| Formula | Symmetry | Case | expt. | Functional | Remark | Result |
|---|---|---|---|---|---|---|
| Lu2AgAuO4 | P2/m | no spin | - | r2SCAN+rVV10 | - | atomic volume 15.4 A^3/atom |
| EuYN2 | P4/mmm | - | - | r²SCAN | the magnetic order is undecided | net spin moment 1.50 μB per atom |
| KAuBr3 | I4/mmm | - | - | r2SCAN+rVV10 | - | net spin moment 0.00 μB per atom |
| EuNbO4 | I41/amd | - | - | r²SCAN | the magnetic order is undecided | net spin moment 1.00 μB per atom |
| AlMgKF6 | #74 | - | - | r²SCAN | - | atomic volume 13.6 A^3/atom |
| Mn2TeO6 | #136 | - | - | r2SCAN+U | - | calculated smallest direct band-gap energy Eg,dir 1.10 eV |
| TiCu3LiSe4 | #215 | - | - | GGA-PBE | - | net spin moment 0.00 μB per atom |
| KSiBO4 | #5 | - | - | HSE | - | atomic volume 12.1 A^3/atom |
| Ni4YSi2 | #136 | no spin | - | r²SCAN | - | G 75 GPa; tensile modulus 195 GPa |
| KMnVO4 | P321 | - | KMnVO4 (P21/c): volume = 14.10 Å³/atom (293 K, diffraction) | GGA-PBEsol | - | atomic volume 15.8 A^3/atom |
| FeZnLiF6 | #102 | - | - | r2SCAN+U | - | atomic volume 11.0 A^3/atom |
| Cs2RbCl3 | Immm | - | - | r2SCAN+rVV10 | - | atomic volume 39.3 A^3/atom |
| Fe2NdBaO5 | #123 | - | volume = 13.40 Å³/atom (diffraction) | r2SCAN+U | - | atomic volume 13.3 A^3/atom |
| BiPb3Zr5 | #193 | no spin | - | r²SCAN | - | atomic volume 23.5 A^3/atom |
| MoBr2Cl | #15 | - | - | a study of an altermagnet's splitting in HSE06 (with r2SCAN's k-mesh correction) | - | HSE06-calculated average altermagnetic (AM) splitting of opposite-spin bands 0.069 eV |
| Be2PtCo2 | #139 | - | - | r²SCAN | the magnetic order is undecided | ferromagnetic stabilization energy relative to the lowest competing magnetic order 3 meV per magnetic atom |